| compound | symmetry | case | theory | remark | result | lab value |
|---|---|---|---|---|---|---|
| ordered InGa0.5Al0.5O3 | R3 | - | PBEsol+D3(BJ) | doubtful: it includes the strain energy of another functional's geometry | formation energy per atom -2.10 eV/atom | - |
| Sn3Se2S4 | - | tin-site zirconium (site 1 of 2) in a sheet, 1 in 12 | DFT (r2SCAN) | - | valence band maximum below the vacuum level 6.84 eV | - |
| tantalum(V) oxide | Pmmn | - | DFT (PBE) | - | volume per atom 14.1 Å³ per atom | Ta2O5 (Pmmm): volume = 12.73 Å³/atom (diffraction) |
| IrSb3 | Im-3 | neutral Ir-on-Sb antisite, 32-atom cell | hybrid DFT (HSE06) | doubtful: the step to a band edge, which was taken from another method's bands, may not hold here | computed largest energy gap near the Fermi level 0.690 eV; computed energy separation between the highest filled and lowest empty states 0.690 eV | - |
| tetragonal tungsten silicide | I4/mmm | tungsten-site molybdenum, 1 in 9 | DFT (PBE) | - | a 3.229 Å; c lattice constant 7.867 Å; ⟨d⟩ from the doped site to its 10 NNs 2.627 Å; change in average atomic volume -0.068 % | - |
| rutile vanadium(IV) oxide | - | - | RPBE | - | electronic density of states near the Fermi level (within about 0.2 eV) 0.799 states/eV per atom | - |
| Ca2OsH6 | Fm-3m | - | DFT (PBE) | doubtful | orientationally averaged effective hole mass (harmonic average) 6.467 m_0 | - |
| calcite-type gallium orthoborate | - | neutral missing boron atom, 40-atom cell | DFT (PBE) | - | total spin magnetic moment of the cell 3 Bohr magnetons; maximum local spin moment 0.709 Bohr magnetons | - |
| GeSi2N4 | P21/m | neutral missing nitrogen atom (site 3 of 4), 28-atom cell, from the pure elements | DFT (PBE) | doubtful: it includes the strain energy of another functional's geometry | E_form 4.29 eV | - |
| MnNiGa | P63/mmc | manganese-site copper, 1 in 12 | DFT (PBEsol) | - | energy of substitution 0.13 eV | - |
| FeSb | P63/mmc | (10-10) surface, 10.3 Å film | DFT (PBEsol) | - | electronic density of states near the Fermi level (within about 0.2 eV) 1.192 states/eV per atom; spin polarisation of the electronic states near the Fermi level -53.39 %; maximum local spin moment 1.661 Bohr magnetons | - |
| Li2AgSb(100) surface | Cmcm | 12.1 Å film | revPBE+D3(BJ) | - | E_vac − E_CBM 2.80 eV | - |
| Ca2ZnSn(010) surface | Amm2 | 6.5 Å film | DFT (PBE) | - | average nearest-neighbor distance ⟨d_NN⟩ 2.951 Å; slab thickness between the outermost nuclei 4.123 Å; minimum interatomic distance 2.753 Å | - |
| Mn2Fe3 | Immm | - | PET-OMat-S (machine-learned potential) | - | bulk elastic modulus 151 GPa | Mn2Fe3 (alloy, Fm-3m): bulk modulus = 123 GPa (293 K, ultrasonic pulse-echo overlap) |
| Al2GaNP2(11-20) surface | P3m1 | 7.3 Å film | PBE+D4 | - | valence band maximum below the vacuum level 5.61 eV | - |
| KCdCl3 | Pnma | (010) surface, 6.1 Å film | hybrid DFT (HSE06) | - | computed lowest direct band-gap energy E_dir 4.938 eV | - |
| HfSnO4(100) surface | Cmmm | 6.8 Å film | DFT (LDA) | - | E_vac − E_CBM 6.25 eV | - |
| calcium zirconium oxide | P3m1 | zirconium-site scandium, under +2% of biaxial strain in the (0001) plane (on the ordered crystal's own axes), 1 in 6 | DFT (LDA) | - | total spin magnetic moment of the cell 0.999 Bohr magnetons; maximum local spin moment 0.090 Bohr magnetons | - |
| zincblende TlBi(110) surface | - | 14.5 Å film | rVV10 | - | electron work function 4.34 eV | - |
| tantalum iridium tetratelluride | - | tantalum-site niobium in a sheet, 16.7% Nb | optB88-vdW | - | computed energy separation between the highest filled and lowest empty states 0.024 eV | - |
| hafnium germanate(100) surface | Cmmm | 9.8 Å film | HSE06@PBE | - | computed bandgap 2.19 eV | - |
| SnGeO4 | Pmn21 | Si substituting for Sn, 1 in 4 | PBE0@PBE | - | computed largest energy gap near the Fermi level 3.921 eV; computed energy separation between the highest filled and lowest empty states 3.921 eV | - |
| niobium(IV) carbide(10-10) surface | P63/mmc | 12.8 Å film | DFT (PBE) | - | average nearest-neighbor distance ⟨d_NN⟩ 2.117 Å; slab thickness between the outermost nuclei 10.78 Å; minimum interatomic distance 2.055 Å | - |
| Al3As2Sb | I-4m2 | (100) surface, 4.2 Å film | DFT (PBE) | - | E_vac − E_CBM 3.68 eV | - |